Computed values

- 1T-PdSe2 in P-3m1, +1.2% uniaxial strain along [0001]: r2SCAN meta-GGA unit-cell parameter a 3.751 angstrom, unit-cell edge length c 5.092 angstrom, ρ_calc 7.075 g/cm³, nearest-neighbor distance averaged over all atoms 2.526 angstrom, shortest Se nearest-neighbour distance 2.526 angstrom, maximum first-shell bond length around selenium 2.526 angstrom; vs experiment: unstrained PdSe2 (distorted pyrite-type orthorhombic, Pbca): density 6.77 g/cm³
- BeCd4Se3Te2 in Imm2: SevenNet-l3i5 (machine-learned potential) softest optical mode frequency at q = 0 (negative if unstable) 26.55 cm^-1
- monoclinic F8 I1 O2 Sb1 in P21/c, monoclinic, at 4 GPa: PET-MAD-S 1.6+D3(BJ) (machine-learned potential) average volume per atom 12 Å³ per atom; vs experiment: F8 I1 O2 Sb1 (P21/c) at ambient pressure: volume 14.60 Å³/atom (diffraction)
- hexagonal H1 La1 S1 in P-6m2, hexagonal: WC directionally averaged hole effective mass (harmonic mean) 0.429 m_e
- BaTiTe3 in P3m1: GW (G0W0 from PBE) theoretical electronic band gap 0.7 eV
- cubic Sc4 Te3 Ti1 in Pm-3m, cubic: GAM D(E) averaged from about 0.2 eV below to about 0.2 eV above EF 0.953 states/eV per atom, spin polarization near the Fermi level 50.52 %
- RbMg4Sb3 in P4/mmm, -0.5% uniaxial strain along [001]: AM05 electron effective mass 0.37 m_e
- TaW6Ru in P4/mmm: rev-vdW-DF2 D(E) averaged from about 0.2 eV below to about 0.2 eV above EF 0.719 states/eV per atom
- orthorhombic Ge4 S1 Se4 Sr1 in Immm, orthorhombic: HSE06 hybrid DFT E_form -0.5 eV per atom
- Mg4SeSTe2 in P1: DFT-LDA (remark: doubtful: it includes the strain energy of another functional's geometry) relative energy E_rel (reference: I-4 ordering) 13.69 meV atom⁻¹
- CaCoSb2 in P4/nmm, at 2 GPa: DFT (PBEsol) D(E) averaged from about 0.2 eV below to about 0.2 eV above EF 0.544 states/eV per atom, spin polarization near the Fermi level 11.41 %, maximum site-projected spin moment 0.577 μB, orbital moment m_orb of the most strongly magnetic element 0.041 μB
- tetragonal Al1 Fe1 Rh2 in P4/mmm, tetragonal, up-up-down spin configuration: r2SCAN meta-GGA theoretical electronic band gap 0.0 eV